formula & symmetry & case & measured & functional & remark & magnetic moment per atom [μB per atom] \\
\hline
orthorhombic CFeY$_2$ & Immm & (110)-layered antiferromagnetic order & - & DFT (LDA) & - & 0.00 \\
tetragonal In$_3$Mn$_2$Ni & P4/mmm & - & - & MS-B86bl & - & 1.10 \\
cubic AlMn & Pm-3m & - & - & OFR2 & - & 0.95 \\
Ce2Ru2Al2C & C2/m & -1.5% uniaxial strain along [100], other dimensions held & - & DFT-PBEsol & - & 0.12 \\
tetragonal GeMgMn & I4mm & - & - & DFT-r2SCAN & - & 0.99 \\
cubic Co$_2$MgTa & Fm-3m & lattice parameters set to MgTaRu$_2$ values & - & DFT-HSE06 & - & 0.59 \\
tetragonal FeMo$_4$ & I4/m & - & - & TM & - & 0.48 \\
cubic EuRh$_2$ & Fd-3m & biaxially strained by -1.2% in the (001) plane & - & DFT-r2SCAN & - & 2.09 \\
rhombohedral AgBr$_6$CuIr & R3 & biaxially strained by +1.2% in the (0001) plane & - & rVV10 & doubtful: the smearing may have much effect on the result & 0.10 \\
orthorhombic CrPRu & Pnma & - & - & rSCAN & - & 0.00 \\
cubic Al$_3$Fe$_5$ & Im-3m & biaxially strained by +2% in the (001) plane & - & DFT (LDA) & - & 0.53 \\
monoclinic Co$_3$MnPt$_2$ & C2/m & under uniaxial strain of +0.75% in the [010] direction & - & DFT-r2SCAN & - & 1.76 \\
trigonal Al$_2$La$_3$O$_9$Ti & P-3m1 & under an applied pressure of 3 GPa & - & DFT-r2SCAN & - & 0.07 \\
rhombohedral CsSe$_2$Sm & R-3m & - & - & SCAN+rVV10 & - & 1.25 \\
tetragonal CrRh$_{12}$Zn$_3$ & P4/mmm & - & - & DFT-r2SCAN & - & 0.09 \\
tetragonal ScTi$_4$Tl$_5$ & P4/mmm & - & - & optB88-vdW & - & 0.00 \\
perovskite CrO$_3$Y & - & under uniaxial strain of +1.6% in the [100] direction & - & DFT-r2SCAN & not the ground state & 0.60 \\
orthorhombic Co$_3$Pd & Imm2 & - & - & DFT-r2SCAN & - & 1.47 \\
hexagonal HfNi$_7$ & P-6m2 & applied [1-100]–[0001] shear of +3.6% & - & DFT-PBEsol & doubtful & 0.15 \\
Heusler Co$_2$GaMn & Fm-3m & - & saturation moment per atom = 1.018 μB (single crystal, 5 K, SQUID magnetometry) & DFT-PBEsol & - & 1.02 \\
monoclinic Fe$_3$Pt & P2/m & - & Fe3Pt (Cu3Au (L1_2) type, ordered, Pm-3m): saturation moment per atom = 2.2 μB (extrapolated to 0 K, magnetization) & BEEF-vdW & - & 2.17 \\
orthorhombic Fe$_2$Ni$_5$Pd & Pbam & biaxially strained by +1% in the (001) plane & - & N12 & - & 1.12 \\
FePt4Pd4 & I4/mmm & - & - & DFT-PBEsol & - & 0.58 \\
cubic perovskite SrFeO3 & Pm-3m & +2% biaxial strain in the (111) plane & unstrained SrFeO3 (Pm-3m): saturation moment per atom = 0.7 μB (in a saturating field, 4 K, pulsed-field magnetization along [111]) & r2SCAN+rVV10 & - & 0.79 \\